Simulation summary

| crystal | space group | case | method | calculated bandgap energy [eV] | measured |
|---|---|---|---|---|---|
| Ti₄Sn₃SrO₁₂ | Amm2, no. 38 | - | B1WC | 2.37 | - |
| cesium hexafluoromanganate(IV) (Cs₂MnF₆) | P3̄m1, no. 164 | - | HSE06 | 5.41 | - |
| orthorhombic strontium stannate | Pnma, no. 62 | - | evGW0@r2SCAN | 4.17 | optical gap 4.1 eV (roughly, an indirect gap, at an unstated temperature) |
| LiNaRb₄B₂P₄ | Cm, no. 8 | cell parameters taken from K₄NaLiB₂P₄ | evGW0@r2SCAN | 3.25 | - |
| titanium orthosilicate (TiSiO₄) | I4₁/a, no. 88 | [110] axis strained uniaxially by +3% | QSGW | 5.00 | - |
| Pd₂FeSe₂ | Ibam, no. 72 | - | HSE06 | 0.00 | - |
| Sn₄CuAuPd₄ | Pm, no. 6 | - | WC | 0.00 | - |
| CdCu₂SiS₄ | I4̄2m, no. 121 | - | M11 | 7.17 | CdCu2SiS4 (orthorhombic, Pmn21): band gap 2.45 eV |
| Sn₄Ni₃ | P3̄m1, no. 164 | - | r2SCAN | 0.00 | Sn4Ni3 (C2/m): band gap 0 eV (metallic, no gap) |
| CdRhSr₂N | P4/mmm, no. 123 | - | HSE06 | 0.00 | - |
| In₇NAs₃Bi₃ | R3m, no. 160 | - | HSE06 | 0.00 | - |
| CFN | I4mm, no. 107 | external pressure of 4 GPa | HSE06+D3 | 7.66 | - |
| Ba₃SeO₆ | R3̄, no. 148 | - | DD-r2SCANH | 5.77 | - |
| IrAgS₂ | P3̄m1, no. 164 | - | HISS | 1.96 | - |
| HfBa₂OS₃ | Immm, no. 71 | +1% (001) biaxial strain | revTPSS | 1.77 | - |
| V₃S₄Se₂ | P3m1, no. 156 | - | MS0 | 0.00 | - |